magnesium germanium nitride (MgGeN2) in No. 160, biaxially strained by +3% in the (10-10) plane by DFT (PBEsol) → volume 12.5 Å³ per atom
Mg2Zn3S4Te in No. 160, biaxially strained by +1.5% in the (0001) plane by SevenNet-0 (machine-learned potential) → volume 23.6 Å³ per atom
MgIn2Ru3Ir3Sn3 in No. 44 by HSE06 hybrid DFT → volume 16.1 Å³ per atom
BaAg2GeSSe3 in P1, -1% uniaxial strain along [100] by PET-OMat-S (machine-learned potential) → lowest optical phonon at the zone centre (negative if imaginary) 34.79 cm⁻¹
AgGaSe2O8 in No. 12, biaxially strained by -1% in the (001) plane by MACE-MPA-0 (machine-learned potential) → energy relative to the unstrained cell 1.095 meV/atom, mean in-plane stress, positive in tension -1.168 GPa
YSc5AlN7 in No. 160, -3% [1-100] uniaxial strain by DFT-LDA → theoretical band gap 0.00 eV
Li2CdSnSe2Te2 in C2 by DFT (PBEsol) → electron effective mass 0.14 electron masses
Zr2MoB6 in No. 191 by DFT (PBEsol) → elastic constant C33 356.4 GPa, elastic constant C44 228.8 GPa, Poisson's ratio (Hill average) 0.204, longitudinal speed of sound in a polycrystal 8.952 km/s, transverse speed of sound in a polycrystal 5.459 km/s, elastic Debye temperature 846.0 K
PtCoO2 delafossite, biaxially strained by -1.5% in the (10-10) plane by r2SCAN meta-GGA → lowest optical phonon at the zone centre (negative if imaginary) 165.3 cm⁻¹
ordered Ga0.25Al0.75N in No. 38 by evGW0@PBEsol → theoretical smallest direct gap 4.736 eV; vs observed: Ga0.25Al0.75N (alloy, wurtzite, P63mc): band gap 5.25 eV (film, 300 K, deep-UV photoluminescence)
Nb6IrAl in Pm-3 by PET-OMat-S (machine-learned potential) → lowest optical phonon at the zone centre (negative if imaginary) 116.1 cm⁻¹
Cd4SSeTe2 in No. 160 by PET-MAD-S 1.6 (machine-learned potential) → shear modulus (Hill average) 14.74 GPa, Young's modulus (Hill average) 39.75 GPa, elastic constant C11 67.19 GPa, elastic constant C12 32.86 GPa, elastic constant C13 30.10 GPa, elastic constant C33 74.19 GPa
ordered BeSe0.5S0.5 in No. 74 by HSE06+D3 → theoretical band gap 3.97 eV
CsInTe2 in I-4m2 by SG4 → formation energy -0.61 eV per atom
Cs2Na3LiAs2 in No. 6 by SG4 → theoretical band gap 0.25 eV
In3AlSbAs3 in No. 8 by DFT (PBEsol) → formation energy -0.20 eV per atom